Simulation summary

In experiments on unstrained GaN (wurtzite, P63mc), the band gap is 3.42 eV. We ran BEEF-vdW on hexagonal GaN (+4.5% [0001]/[1-100] shear strain) and found that its theoretical band gap is 1.61 eV.
We ran HSE03 on Sc3In3GaN7 [R3m] (+1% biaxial strain in the (0001) plane) and found that its theoretical band gap is 1.56 eV.
When Ba2ZrGeO6 [P4/mmm, tetragonal] is calculated with DFT-HSE06, the theoretical band gap is 3.47 eV.
When TiAuAl2 [P4/mmm] is calculated with DFT (LDA), the theoretical band gap is 0.00 eV.
When ordered Ti4Zn0.5Cd0.5 [Cmmm, orthorhombic] is calculated with optB88-vdW, the theoretical band gap is 0.00 eV.
When SnSi11 [Pmm2, orthorhombic] (in the GeSi11 lattice) is calculated with GFN1-xTB (tight binding) (remark: doubtful: the gap is so narrow that the bands may be crossed or inverted), the theoretical band gap is 0.08 eV.
Experiment gives unstrained MgTiO3 (R-3) a band gap of 3.7 eV (298 K). We ran DFT-HSE06 on ilmenite MgTiO3 (under biaxial strain of +2% in the (11-20) plane) and found that its theoretical band gap is 5.14 eV.
We ran DFT-HSE06 on ZrNbB4 [Pmma] (2 + 2 superlattice) and found that its theoretical band gap is 0.00 eV.
We ran DFT-HSE06 on Be2C3 [Pnnm, orthorhombic] (ε_[010] = +3.6%, uniaxial) and found that its theoretical band gap is 1.63 eV.
As measured, HfSiO4 (amorphous) at ambient pressure has a band gap of 6.0 eV. When zircon-type HfSiO4 (external pressure of 5 GPa) is calculated with PBE0, the theoretical band gap is 8.26 eV.
In the lab, unstrained NiSi (Pnma) shows a band gap of 0 eV (a metal, no gap). When B20 NiSi (under biaxial strain of -2% in the (001) plane) is calculated with DFT-HSE06, the theoretical band gap is 0.00 eV.
We ran DFT (LDA) on RbMgCuSe2 [P2/c] (on the lattice of KMgCuSe2) and found that its theoretical band gap is 2.06 eV.